Computed values

La3Ni2Au [P4/mmm, tetragonal], lattice parameters set to Y3Ni2Au values
functional: HSE06
computed band gap: 0.0 eV

InAl2P2As [I-4m2, tetragonal], -4.5% (110) biaxial strain
functional: r²SCAN+D4
computed band gap: 1.4 eV

Sc2GeTe [R3m, rhombohedral]
functional: PBEsol
remark: without LO-TO splitting
top optical phonon: 257 cm-1

Hf5Hg [P4/mmm, tetragonal]
functional: HSE06
remark: without LO-TO splitting
top optical phonon: 145 cm-1

SrMgNiGa [R3m, rhombohedral]
functional: PBEsol
phonon-limited resistivity at 300 K: 21 μΩ cm

Ag4Zn2Ge [Cmmm, orthorhombic]
functional: r2SCAN
energy of formation: 0.1 eV/atom

CaAsPN4 [Cc, monoclinic]
functional: SCAN
remark: doubtful: it includes the strain energy of another functional's geometry
energy of formation: -0.6 eV/atom

Cs4Au2HCl [P2/m, monoclinic]
functional: PET-OMat-S (machine-learned potential)
energy of formation: -0.7 eV/atom

AlPS4 [I222]
functional: r²SCAN+D3(BJ)
energy relative to the I-4 structure: 5.51 meV/atom

CsVN2 [Fd-3m]
functional: r2SCAN
volume: 18 Å³/atom

TiHfCN [P4mm, tetragonal]
functional: HSE06
volume: 11 Å³/atom

NaK2P [Fm-3m, cubic]
functional: BEEF-vdW
energy of formation: -0.1 eV/atom

MnAg2 [P4/nmm]
functional: HSE06
remark: not the ground state; doubtful
energy of formation: 0.1 eV/atom

FeRh4Ge3 [P4/mmm, tetragonal], lattice parameters set to FeCo4Ge3 values
functional: rev-vdW-DF2
net moment: 0.4 μB/atom

Sc3CPb [Pm-3m]
functional: PBEsol
volume: 18 Å³/atom

Hf6NiSb2 [P-62m, hexagonal]
functional: r2SCAN
density of states within about 0.2 eV of the Fermi level: 0.545 states/eV per atom

Sr2Au2InAg [P1, triclinic]
functional: HSE06
density of states within about 0.4 eV of the Fermi level: 0.448 states/eV per atom
energy of mixing from SrAuAg and SrAuIn in the C2/m structure: 15.26 meV/atom

NbCu3 [Pm-3m, cubic]
functional: HSE06
energy of formation: 0.5 eV/atom

GaAl3N4 [Cm, monoclinic], -0.5% (001) biaxial strain
functional: PBEsol on HSE06 bands+SOC
electron mobility at 300 K (mean over directions): 868.7 cm²/(V s)
electron mobility at 300 K (in the strained plane, on average): 834.9 cm²/(V s)
electron mobility at 300 K (normal to the strained plane): 936.2 cm²/(V s)
hole mobility at 300 K (mean over directions): 58.95 cm²/(V s)
hole mobility at 300 K (in the strained plane, on average): 65.44 cm²/(V s)
hole mobility at 300 K (normal to the strained plane): 45.97 cm²/(V s)
lab value: Al0.75Ga0.25N (alloy, P63mc): electron mobility 26 cm²/(V s) (film, doped, 5.6e+18 carriers per cm³, 295 K, Hall mobility, Hall effect)

Na2PoI6 [I4/m, tetragonal]
functional: PBEsol
volume: 40 Å³/atom

IrRhAl4 [C2/m, monoclinic]
functional: PBEsol
energy of formation: -0.8 eV/atom

strontium zincate [P3_121, trigonal]
functional: SCAN+rVV10
energy of formation: -2.4 eV/atom

CuAgCl2 [P-4m2, tetragonal]
functional: HSE06
computed band gap: 2.1 eV

Li5AgH4At2 [C222]
functional: optB88-vdW
volume: 16 Å³/atom